{"formula": "lanthanum orthovanadate (LaVO4)", "sg": "I41/a", "case": "chlorine at the oxygen position, dopant: Cl, 6.25%", "xc": "DFT (PBEsol)", "remark": "doubtful", "calculated width of the largest electronic gap close to E_F [eV]": 2.340, "lab value": "undoped LaVO4 (monoclinic monazite, P21/c): band gap = 3.5 eV (powder)"}
{"formula": "(1 1 0)-oriented HfPdCu surface", "sg": "I4mm", "case": "film 14.3 angstroms in thickness", "xc": "BEEF-vdW", "remark": "doubtful: it includes the strain energy of another functional's geometry", "surface energy [J m-2]": 1.62}
{"formula": "In2Al4N5As", "sg": "P3m1", "case": "lead at the indium position (site 2 of 2), 1 of 8 replaced", "xc": "r2SCAN meta-GGA", "ΔE_sub [eV]": 2.44}
{"formula": "(11-20)-oriented PbSnSSe surface", "sg": "R3m", "case": "film 8.4 angstroms in thickness", "xc": "MS1", "remark": "doubtful: it includes the strain energy of another functional's geometry", "surface energy [J m-2]": 0.19}
{"formula": "CdHg2Zn2Te5", "sg": "I-4m2", "xc": "DFT (PBEsol)", "bulk modulus [GPa]": 45}
{"formula": "(0001)-oriented D019 La3Al surface", "case": "film 10.7 angstroms in thickness", "xc": "WC", "mean density of states in a window of roughly ±0.2 eV centred on E_F [states/eV per atom]": 1.142}
{"formula": "Sr6Al3GaAs8", "sg": "P1", "xc": "HSE06 hybrid DFT", "mixing energy relative to Sr3Ga2As4 and Sr3Al2As4 in the C2/c structure [meV/atom]": 0.141}
{"formula": "chalcopyrite CdSiAs2", "sg": "I-42d", "xc": "HSE06 hybrid DFT", "calculated width of the largest electronic gap close to E_F [eV]": 1.422, "calculated highest occupied to lowest unoccupied eigenvalue gap [eV]": 1.422, "lab value": "band gap = 1.6 eV"}